DFT results

[PBEsol+SOC] NbRe₂ (P3̄m1): theoretical band gap = 0.00 eV
[revPBE] rock-salt TiN (Fm-3m), +1.5% biaxial strain in the (001) plane: theoretical band gap = 0.00 eV [measured: unstrained TiN (rock-salt (B1), Fm-3m): band gap 0 eV (a metal, no gap)]
[GW (G0W0@PBE)] TiSnS4 (P-3m1): theoretical band gap = 1.16 eV
[GGA-PBEsol] CoRh (C2/m), in the RuRh lattice: theoretical band gap = 0.00 eV
[WC] rutile GeO2 (P42/mnm), +1.6% uniaxial strain along [100]: theoretical band gap = 1.53 eV [measured: unstrained GeO2 (rutile, P42/mnm): band gap 4.68 eV (10 K, optical absorption)]
[optB88-vdW] LaNi4Cu (P-6m2): theoretical band gap = 0.00 eV [measured: LaNi4Cu (Haucke compound, P6/mmm): band gap 0 eV (a metal, no gap)]
[GGA-PBE] Ba3HfTi2O9 (Pmm2), -1.6% uniaxial strain along [010]: theoretical band gap = 2.19 eV
[HSE06] AgBiCr2O8 (I-4): theoretical band gap = 2.32 eV
[HSE06@PBE] ordered In₀.₇₅Ga₀.₂₅Te, 2D sheet: theoretical band gap = 1.85 eV
[r²SCAN] alpha-gallium mononitride: theoretical band gap = 2.35 eV [measured: band gap 3.4 eV (hexagonal)]
[GGA-PBEsol] PtPdS₄, 2D sheet, +1.5% equibiaxial in-plane strain: theoretical band gap = 1.04 eV
[HSE06] ZrTiO4 (Cmmm), +2% biaxial strain in the (001) plane: theoretical band gap = 3.54 eV [measured: unstrained ZrTiO4 (alloy, Pbcn): band gap 3.65 eV (diffuse reflectance at room temperature)]
[GGA-PBEsol] barium selenate (BaSeO₄) (F4̄3m): theoretical band gap = 3.48 eV
[HSE06@PBE] InGa2N3 (Cm), Cm order with 50% unlike pairs: theoretical band gap = 1.77 eV
[AM05] ordered AlAs₀.₅P₀.₅ (R3m): theoretical band gap = 1.26 eV
[GGA-PBEsol] Mg2GeSiO6 (R3): theoretical band gap = 4.66 eV
[LDA] ordered AlSb₀.₅As₀.₅ (P4̄m2): theoretical band gap = 0.78 eV
[GGA-PBEsol] lutetium nickel borocarbide (LuNi₂B₂C) (I4/mmm), +1.5% strain applied along the [110] axis: theoretical band gap = 0.00 eV [measured: unstrained LuNi2B2C (I4/mmm): band gap 0 eV (a metal, no gap)]
[HSE03] ZrNb₂Si₃O₁₂ (P1): theoretical band gap = 1.66 eV
[rSCAN] CaAgGe (P-62m): theoretical band gap = 0.00 eV
[GGA-PBE] Cs2Zn2Cl3Br3 (P-6m2), +2.4% biaxial strain in the (10-10) plane, other dimensions held: theoretical band gap = 3.40 eV
[r²SCAN] tetragonal yttrium oxide chloride (P4/nmm), shear strain of +3.38% between the [001] and [100] directions: theoretical band gap = 5.62 eV
[HSE06@PBE] W2MoO9 (Cmmm), +1.2% biaxial strain in the (001) plane: theoretical band gap = 1.82 eV
[GW (G0W0@LDA)] antifluorite sodium monoxide, biaxial ε∥ = +2.4%, (110) plane: theoretical band gap = 3.79 eV
[GGA-PBEsol] LaAg₅ (P6/mmm): theoretical band gap = 0.00 eV
[HSE03] ScAlN2 (P4/mmm), +0.8% biaxial strain in the (110) plane: theoretical band gap = 1.61 eV
[HSE06@PBE] Si₃P₄ (P31c): theoretical band gap = 1.35 eV
[LDA] In₃Ga₂AlP₆ (Cm), biaxial ε∥ = +1.5%, (001) plane: theoretical band gap = 0.90 eV
[r²SCAN] FeB-type hafnium monosilicide, under uniaxial strain of +2% in the [100] direction, other dimensions fixed: theoretical band gap = 0.00 eV
[rev-vdW-DF2] PbGe2C (P3m1), at 4 GPa: theoretical band gap = 0.00 eV
[GGA-PBEsol] ScCrH₂ (Pmmm): theoretical band gap = 0.00 eV
[HSE06+D3(BJ)] ordered In₀.₂₅Ga₀.₇₅Se (P3m1), +2.4% strain applied along the [112̄0] axis: theoretical band gap = 1.16 eV